Simulation summary

Mn2CoIn (#99)
functional: DFT-LDA
density of states within about 0.2 eV of the Fermi energy: 0.946 states/eV per atom
average Fermi velocity: 2.014 10⁵ m/s
spin polarisation in the vicinity of the Fermi level: 18.03 %
maximum local spin moment: 3.223 μ_B

Sc3InGaN5 (#44)
functional: hybrid DFT (HSE06)
cell volume per atom: 11.2 Å3/atom

RuAl2 (#63)
functional: DFT (r2SCAN)
polycrystalline transverse sound velocity: 4.032 km s⁻¹
Debye temperature from elastic constants: 557.4 K
experiment: RuAl2 (orthorhombic TiSi2 type, Fddd): Debye temperature 520 K (ceramic, from elastic constants, ultrasonic pulse echo)

Ti2Ru3Ni (#166)
functional: LAK
remark: doubtful: it includes the strain energy of another functional's geometry
E_form: -0.21 eV atom⁻¹

Lu2AlSi2 (Immm), on the lattice of Hf2AlSi2
functional: WC
calculated band gap Eg: 0.00 eV

LaZrBiO6 (P312)
functional: MACE-MPA-0 (machine-learned potential)
wavenumber of the lowest-lying optical phonon at the Brillouin zone centre (negative if imaginary): 77.70 cm-1

KAg2SbSe4 (#121)
functional: MACE-MPA-0 (machine-learned potential)
E_form: -0.38 eV atom⁻¹

monoclinic NiTi, -2% uniaxial strain parallel to [100]
functional: DFT (PBEsol)
remark: without LO-TO splitting
highest optical phonon frequency at Γ: 251 cm-1

Mg2C3 (C2/m)
functional: DFT-LDA
wavenumber of the lowest-lying optical phonon at the Brillouin zone centre (negative if imaginary): 234.3 cm-1

Ni4SnSiO8 (#216), pressurized to 2 GPa
functional: DFT (PBEsol)
cell volume per atom: 10.0 Å3/atom

W2Ni6Mg3Zn (#107)
functional: MACE-MPA-0 (machine-learned potential)
bulk modulus: 117 GPa

CdAu2Ag6Zn3 (C2/m)
functional: PBEsol+D3(BJ)
calculated band gap Eg: 0.00 eV

TeO3 (#167), -3% biaxial strain parallel to (0001)
functional: SOGGA11-X
cell volume per atom: 10.9 Å3/atom
experiment: unstrained TeO3 (R-3c): volume 11.35 Å³/atom (diffraction)

CaMg3Se4 (#8)
functional: hybrid DFT (HSE06)
calculated band gap Eg: 3.48 eV

RbSr2O6At (#148)
functional: DFT (PBEsol)
remark: without LO-TO splitting
highest optical phonon frequency at Γ: 644 cm-1

Ti3Ge (Cmcm)
functional: PET-OMat-S (machine-learned potential)
Hill shear modulus: 49.30 GPa
isotropic Young's modulus in the Voigt–Reuss–Hill (VRH) scheme: 130.1 GPa
Poisson's ratio (Voigt–Reuss–Hill average): 0.320
aggregate compressional wave velocity VP: 5.777 km s⁻¹
polycrystalline transverse sound velocity: 2.973 km s⁻¹
Debye temperature from elastic constants: 392.6 K

InAlBP3 (#31)
functional: hybrid DFT (HSE06)
calculated smallest direct gap: 1.195 eV
directional harmonic mean hole mass ⟨1/mh*⟩⁻¹: 0.281 mₑ

NaInH4 (Cmcm)
functional: DFT (PBEsol)
cell volume per atom: 14.5 Å3/atom

LuInO3 (#11)
functional: DFT (r2SCAN)
cell volume per atom: 15.1 Å3/atom

Tl3In2Cl2Br3 (#8), -2.4% biaxial strain parallel to (001)
functional: hybrid DFT (HSE06)
wavenumber of the lowest-lying optical phonon at the Brillouin zone centre (negative if imaginary): 25.20 cm-1

NiAl4Ge (#123)
functional: DFT-LDA
calculated band gap Eg: 0.00 eV

Ga2S5 (C2/m)
functional: DFT-LDA
electron effective mass: 0.27 mₑ

TiRhSn (#194)
functional: PET-OMAD-S (machine-learned potential)
remark: without LO-TO splitting
highest optical phonon frequency at Γ: 261 cm-1

Zn2OS (#122), -3.6% biaxial strain parallel to (100)
functional: BEEF-vdW
cell volume per atom: 15.6 Å3/atom